First-principles data

Task: estimate the MACE-MPA-0 (machine-learned potential) result for CuPS$_2$ (R3m).
Answer: volume 19 Å³ per atom

Task: estimate the vdW-DF2 result for 1T-PtSe2 (P-3m1) (+3.6% shear strain between [1-100] and [11-20]).
Answer: density of states within about 0.2 eV of the Fermi level 0.090 states/eV per atom, energy relative to the unstrained cell 3.479 meV/atom and shear stress 1.407 GPa

Task: estimate the optB86b-vdW+U+SOC result for GdOCl (P4/nmm) ([001] axis strained uniaxially by -1.5%).
Answer: net magnetic moment 2.3 μB per atom

Q: What does HSE12s give for Fe$_2$Co$_7$Pt$_3$ (Cm) (using the Fe$_2$Co$_7$Ni$_3$ cell parameters)?
A: The calculated band gap is 0.0 eV.

Q: What does mBEEF give for ζ′-Au$_5$Sn ((0001)-plane biaxial strain: +3%) (remark: doubtful: the k-mesh, or the interpolation on it, may be too coarse)?
A: The density of states within about 0.2 eV of the Fermi level is 0.329 states/eV per atom.

Q: What does DFT (r2SCAN) give for W$_2$Ti (Cmcm)?
A: The density of states within about 0.2 eV of the Fermi level is 0.826 states/eV per atom.

Task: estimate the PBEsol+SOC result for CaCuFeGe$_2$ (I-4m2) (remark: not the ground state).
Answer: density of states within about 0.2 eV of the Fermi level 0.694 states/eV per atom, largest spin moment on one atom 2.009 μB and largest orbital moment on one atom, in size 0.069 μB

Task: estimate the MACE-MPA-0 (machine-learned potential) result for V$_5$CoGe$_2$ (P-4m2).
Answer: shear modulus (Hill average) 80.52 GPa, Young's modulus (Hill average) 209.9 GPa, elastic constant C11 286.3 GPa, elastic constant C12 141.0 GPa, elastic constant C13 109.1 GPa and elastic constant C33 307.6 GPa

Task: estimate the hybrid DFT (HSE06) result for Si9C7 (P3m1) (on the lattice of Ge9C7).
Answer: calculated band gap 0.0 eV

Task: estimate the DFT (r2SCAN) result for AlTaO4 (P21/c).
Answer: volume 10 Å³ per atom
Measurements on AlTaO4 (C2/m) find a volume of 11.73 Å³/atom (diffraction).

Task: estimate the rev-vdW-DF2 result for ordered Ta$_{0.25}$Nb$_{0.75}$S$_2$ (Imm2) (at 4.5 GPa).
Answer: density of states within about 0.4 eV of the Fermi level 0.681 states/eV per atom

Q: What does TASK give for D019 Ti$_3$Sn ((0001)-plane biaxial strain: +1%)?
A: The calculated band gap is 0.0 eV.

Task: estimate the DD-RSH-CAM result for CsMgBiBr$_6$ (P-31c).
Answer: calculated smallest direct gap 5.834 eV

Q: What does HSE06+D3 give for HfTiS$_3$Se (Cm) ([001], [010] shear strain component = +1.8%)?
A: The calculated smallest direct gap is 0.923 eV, the energy relative to the unstrained cell is 1.277 meV/atom and the shear stress is 1.033 GPa.

Q: What does hybrid DFT (HSE06) give for Y$_4$Sb$_3$S (Pmm2) ((100)-plane biaxial strain: +1.5%)?
A: The calculated band gap is 0.0 eV.

Q: What does SG4 give for ordered Sn$_{0.5}$Si$_{6.5}$Pb (P-42m) ((001)-plane biaxial strain: -2.4%)?
A: The energy relative to the unstrained cell is 10.91 meV/atom and the mean in-plane stress, positive in tension is -3.250 GPa.

Task: estimate the DFT-PBEsol result for K$_2$Li$_2$HfS$_4$ (C2/m) (using the K$_2$Li$_2$HfSe$_4$ cell parameters) (remark: doubtful).
Answer: hole mass (harmonic mean over directions) 0.723 m_e

Q: What does sX-LDA give for ThCuNO (P4/nmm)?
A: The calculated smallest direct gap is 1.409 eV and the median energy of the optical transitions is 6.103 eV.

Task: estimate the PET-OMAD-S (machine-learned potential) result for RhInCu$_2$ (Pmm2).
Answer: volume 14 Å³ per atom

Q: What does DFT (r2SCAN) give for NaHTe (P2$_1$/m)?
A: The volume is 24 Å³ per atom.

Q: What does DFT-PBEsol give for LaZrPd6 (P4/mmm)?
A: The density of states within about 0.2 eV of the Fermi level is 0.176 states/eV per atom.

Q: What does GLLB-SC give for CaTiF$_6$ (Fm-3m) ((001)-plane biaxial strain: +2%)?
A: The calculated band gap is 8.1 eV.

Task: estimate the DFT (r2SCAN) result for Ag$_3$ZrSe$_4$ (Fmm2).
Answer: density of states within about 0.4 eV of the Fermi level 0.630 states/eV per atom

Task: estimate the PET-MAD-S 1.6 (machine-learned potential) result for Cu$_2$Ge$_2$PBi$_3$ (C2).
Answer: lowest optical phonon at the zone centre (negative if imaginary) 40.98 cm⁻¹

Q: What does DFT (r2SCAN) give for In$_3$BP$_4$ (Imm2) ((001)-plane biaxial strain: +1.2%)?
A: The longest distance from P to its first shell of neighbours is 2.590 Å and the strain normal to the (001) plane is -1.135 %.

Task: estimate the SOGGA result for VCrMnGe (F-43m) (remark: doubtful).
Answer: density of states within about 0.2 eV of the Fermi level 0.801 states/eV per atom, mean Fermi velocity 2.028 10⁵ m/s, spin polarisation near the Fermi level -69.11 % and largest spin moment on one atom 1.334 μB

Q: What does PET-OMAD-S (machine-learned potential) give for Ir$_2$HgGa (P4$_2$/mmc)?
A: The bulk modulus is 208 GPa.

Task: estimate the HSE06+BSE result for GaNF (C2/m).
Answer: binding energy of the lowest direct exciton 0.988 eV, energy of the lowest bright exciton 3.166 eV and refractive index at 589 nm with excitons 2.237

Task: estimate the hybrid DFT (HSE06) result for ordered CrBr$_{3.5}$Cl$_{0.5}$ (Cm).
Answer: largest spin moment on one atom 3.018 μB

Task: estimate the BEEF-vdW result for ZrMnRhGe (F-43m).
Answer: shear modulus (Hill average) 75.26 GPa, Young's modulus (Hill average) 197.9 GPa, elastic constant C11 289.9 GPa, elastic constant C12 121.6 GPa, elastic constant C44 69.87 GPa and Poisson's ratio (Hill average) 0.314

Task: estimate the DFT (r2SCAN) result for Rh$_8$CuNi (P4/mmm) (at 16 GPa).
Answer: lattice constant a 2.644 Å, lattice constant c 18.00 Å, density 12.48 g/cm³, mean distance to the nearest neighbour 2.573 Å, shortest distance from Rh to its first shell of neighbours 2.507 Å and longest distance from Rh to its first shell of neighbours 2.647 Å

Task: estimate the r2SCAN+D3(BJ) result for HfS3 (P21/m) (+0.5% uniaxial strain along [010]).
Answer: calculated band gap 1.5 eV
In the lab, unstrained HfS3 (ZrSe3 type, P21/m) shows an optical gap of 2.8 eV (optical absorption).